DFT results

Compound & Space group & System & Method & Result & observed \\
\hline
LiIBr2 & R-3m, #166 & - & DD-RSH-CAM & calculated min. direct gap 2.557 eV & - \\
ilmenite-type ZnSiO3 & R-3, #148 & at 2.5 gigapascals & BEEF-vdW & calculated min. direct gap 4.006 eV & - \\
K2YO6Br & Fm-3m & - & hybrid DFT (HSE06) & calculated min. direct gap 2.458 eV & - \\
Al2Be2Si2P5N & P1, #1 & ε_[100] = -3.6%, uniaxial & hybrid DFT (HSE06) & calculated min. direct gap 1.525 eV & - \\
TcRbO4 & I41/a, #88 & at the lattice parameters of KTcO4 & DFT-PBEsol & calculated min. direct gap 3.482 eV & - \\
Sr3Na3AsSb2 & P-62m, #189 & - & DFT-PBEsol & calculated min. direct gap 1.000 eV & - \\
NiAs-type BaO & P63/mmc & - & evGW0@PBEsol & calculated min. direct gap 3.867 eV & BaO (NaCl type, Fm-3m): smallest direct gap 3.98 eV (single crystal, 2 K, direct gap at X point) \\
CuAu-ordered CuAlSe2 & P-4m2 & +0.8% uniaxial strain along [110] & HSE06+D3 & calculated min. direct gap 2.110 eV; elastic strain energy 0.159 meV/atom; tension-positive uniaxial stress 0.337 GPa & unstrained CuAlSe2 (I-42d): band gap 2.67 eV (295 K) \\
H3SBr & R3m, #160 & uniaxial [1-100] strain of +3%, laterally clamped & HSE06+D3 & calculated min. direct gap 5.688 eV; elastic strain energy 1.147 meV/atom; tension-positive uniaxial stress 0.893 GPa & - \\
rhombohedral BaTiO3 & R3m & +2.25% uniaxial strain along [11-20], other dimensions held & hybrid DFT (HSE06) & calculated min. direct gap 4.442 eV & unstrained BaTiO3 (tetragonal, P4mm): smallest direct gap 3.13 eV (single crystal, 298 K, from k^2 extrapolation, optical absorption edge) \\
ordered GaP0.8Sb0.2 & I-4m2, #119 & - & hybrid DFT (HSE06) & calculated min. direct gap 1.473 eV & - \\
ZnBa2F6 & P-3m1, #164 & uniaxial [0001] strain of +1.5%, laterally clamped & hybrid DFT (HSE06) & calculated min. direct gap 8.244 eV & - \\